We ran PBE0 on MgAg2SnTe4 (space group I-4) (-2.4% [100] uniaxial strain) and found that its calculated smallest direct gap is 1.734 eV.
We ran revM06 on CsK2Br3 (space group Immm) (under 2 GPa pressure) and found that its calculated smallest direct gap is 7.008 eV.
When Ag2HgSiSe3Te (space group Cm) ((001) plane strained biaxially by +0.75%) is calculated with HSE06, the calculated band gap is 0.76 eV.
When ScNbP2 (space group R-3m) is calculated with r2SCAN (remark: without LO-TO splitting), the highest zone-center phonon frequency is 376 cm-1.
We ran rVV10 on SrHgAsI (space group R-3m) and found that its bulk modulus is 26 GPa.
When RhZnCu4 (space group F-43m) is calculated with PBEsol, the bulk modulus is 170 GPa.
We ran PBEsol on CsInS2 (space group C2/c) (on the lattice of CsGaS2) and found that its lowest optical phonon at the zone centre (negative if imaginary) is 41.12 cm⁻¹, its mean electronic relative permittivity is 4.386 and its long-wavelength refractive index (mean over directions) is 2.094.
When Rh2SbAsSe2 (space group P21) is calculated with r2SCAN, the calculated band gap is 0.72 eV.
When GaScN2 (space group C2/m) is calculated with PBEsol (remark: without LO-TO splitting), the highest zone-center phonon frequency is 695 cm-1.
When RbTlI2O6 (space group Pm) is calculated with HSE12s, the mean electron effective mass is 0.53 m_e.
We ran HSE06 on C54 TiSi2 (+2.4% [100] uniaxial strain) (remark: without LO-TO splitting) and found that its highest zone-center phonon frequency is 446 cm-1.
When In3Ga2P3Sb2 (space group R3m) (+1% [1-100] uniaxial strain) is calculated with PET-OMat-S+D3(BJ) (machine-learned potential) (remark: without LO-TO splitting), the highest zone-center phonon frequency is 346 cm-1.
When K2Rb2SeSO6 (space group P3m1) is calculated with PBEsol, the elastic constant C44 is 5.75 GPa, the highest zone-centre vibration of the computed cell is 937.0 cm⁻¹, the Poisson's ratio (Hill average) is 0.351, the longitudinal speed of sound in a polycrystal is 3.432 km/s, the transverse speed of sound in a polycrystal is 1.643 km/s and the elastic Debye temperature is 203.8 K.
We ran PBEsol on GaPSSe3 (space group P1) and found that its density is 4.161 g/cm³, its mean distance to the nearest neighbour is 2.183 Å, its lattice constant a is 5.634 Å, its lattice constant b is 5.719 Å, its lattice constant c is 6.044 Å and its mean distance from the P site to its 4 nearest neighbours is 2.181 Å.
We ran HSE06 on Pb6CdSTe6 (space group R3m) ((0001) plane strained biaxially by +0.75%) and found that its calculated smallest direct gap is 1.023 eV, its energy relative to the unstrained cell is 0.766 meV/atom and its mean in-plane stress, positive in tension is 0.500 GPa.
When CuZn2GaS4 (space group I-4) is calculated with HSE06, the calculated smallest direct gap is 2.461 eV.
In experiments on Y6WO12 (R-3), the volume is 13.45 Å³/atom (diffraction). When Y6WO12 (space group R-3) is calculated with HSE06, the volume is 13.4 Å³/atom.
We ran PET-OMat-S (machine-learned potential) on Rb2TeO4 (space group I4/mmm) and found that its volume is 17.0 Å³/atom.
When Ga3AlSeS5 (space group Cm) is calculated with r2SCAN, the formation energy is -0.91 eV/atom.
We ran mBJ on KLiO (space group P4/nmm) and found that its calculated smallest direct gap is 5.666 eV.
When Mn5Pb (space group Cmmm) is calculated with PET-OMat-S (machine-learned potential), the shear modulus (Hill average) is 58.54 GPa, the Young's modulus (Hill average) is 148.3 GPa, the Poisson's ratio (Hill average) is 0.267, the longitudinal speed of sound in a polycrystal is 4.253 km/s, the transverse speed of sound in a polycrystal is 2.400 km/s and the elastic Debye temperature is 337.0 K.
We ran PBEsol on InGa2AlAs4 (space group Pmm2) ((100) plane strained biaxially by +2.4%) and found that its volume is 24.8 Å³/atom.
We ran PBEsol on Ga2AlP2Bi (space group I-4m2) and found that its elastic constant C44 is 39.14 GPa, its Poisson's ratio (Hill average) is 0.288, its longitudinal speed of sound in a polycrystal is 4.623 km/s, its transverse speed of sound in a polycrystal is 2.525 km/s and its elastic Debye temperature is 292.4 K.
When Nb4VCN4 (space group P-6m2) is calculated with HSE12s+SOC, the density of states within about 0.2 eV of the Fermi level is 0.225 states/eV per atom.